Formula & Space group & Case & Functional & Remark & Result & expt. \\
\hline
InSb2Se4 & No. 166 & (0001) surface plane & r2SCAN+rVV10 & - & work function 4.78 eV & - \\
SeTe2Zn3 & No. 9 & - & DFT-r2SCAN & - & calculated Kane energy of the transition across the least direct gap 4.41 eV & - \\
arsenopyrite-type RuSbTe & - & - & DFT-HSE06 & - & calculated band gap 1.50 eV & band gap 0.5 eV (thermal gap, from data above 500 K, resistivity vs temperature) \\
B2Ru & No. 191 & - & DFT-r2SCAN & - & shear modulus 57 GPa; Young's modulus 162 GPa & B2Ru (Pmmn): Young's modulus 366 GPa (polycrystal, nanoindentation) \\
Ba2NdO6Sb & No. 148 & temperature: 300 & Boltzmann equation in PET-OMat, on a structure that the potential relaxed and DFT didn't & - & share of the lattice thermal conductivity that is tunnelling between modes at 300 K by the Boltzmann equation in a learned potential 21.99 %; share of the heat-carrying phonons' scattering that is by four-phonon collisions at 300 K by the Boltzmann equation in a learned potential 21.5 %; free path beyond which half of the heat is carried at 300 K by the Boltzmann equation in a learned potential 2.3 nm; lattice thermal conductivity along a at 300 K by the Boltzmann equation in a learned potential 1.52 W/(m K); lattice thermal conductivity along b at 300 K by the Boltzmann equation in a learned potential 1.52 W/(m K); lattice thermal conductivity along c at 300 K by the Boltzmann equation in a learned potential 1.65 W/(m K) & - \\
Ta2Co3Si & P63/mmc & - & DFT-r2SCAN & the magnetic order is undecided & largest atomic moment 0.08 μB; magnetisation 0.06 T; size of the spin polarisation at Fermi level 12 %; lead of parallel spins over the best other order 0.0 meV per magnetic atom & - \\
fresnoite (Ba2O8Si2Ti) & - & - & DFT-PBEsol & - & bulk modulus 87 GPa & bulk modulus 77.6 GPa (fresnoite, 298 K, adiabatic) \\
Ba3Sn2 & No. 96 & - & DFT-r2SCAN & - & shear modulus 16 GPa; Young's modulus 41 GPa & - \\
K2Mg5Sn3 & No. 139 & - & DFT-r2SCAN & - & mean absorption of a small sphere in water from 400 to 700 nm 8.0 μm² per μm³ & - \\
GaOs & No. 221 & - & DFT-r2SCAN & - & shear modulus 113 GPa; Young's modulus 296 GPa & - \\
CrO4Ta & No. 109 & - & DFT-HSE06 & - & calculated band gap 3.74 eV & CrO4Ta (alloy, P42/mnm): band gap 2.82 eV (UV-vis diffuse reflectance) \\
TaRhP & Pnma & (110) surface & DFT-r2SCAN & - & work function 4.52 eV & - \\
V3Te2 & I4/mmm & - & r2SCAN+rVV10 & - & density 6.83 g/cm³; energy above competing phases 247 meV/atom; cohesive energy 4.22 eV/atom; states at Fermi level 0.42 per eV per atom & - \\
Na2O4PtZn & No. 13 & - & DFT-HSE06 & - & calculated least direct gap 3.68 eV & - \\
BaBi2Nb2O9 & No. 139 & (101) surface plane & DFT-r2SCAN & perhaps lowered by a distortion & surface energy 0.88 J/m² & - \\
HgMg2Se3 & No. 44 & - & G₀W₀@r2SCAN & - & complexity factor of the holes by G0W0 1.8; hole mass by G0W0, in the lightest direction 0.34 mₑ; hole mass by G0W0, in the heaviest direction 6.04 mₑ; assured complexity factor of the holes by G0W0 1.6; assured density-of-states mass of the holes by G0W0 1.08 mₑ & - \\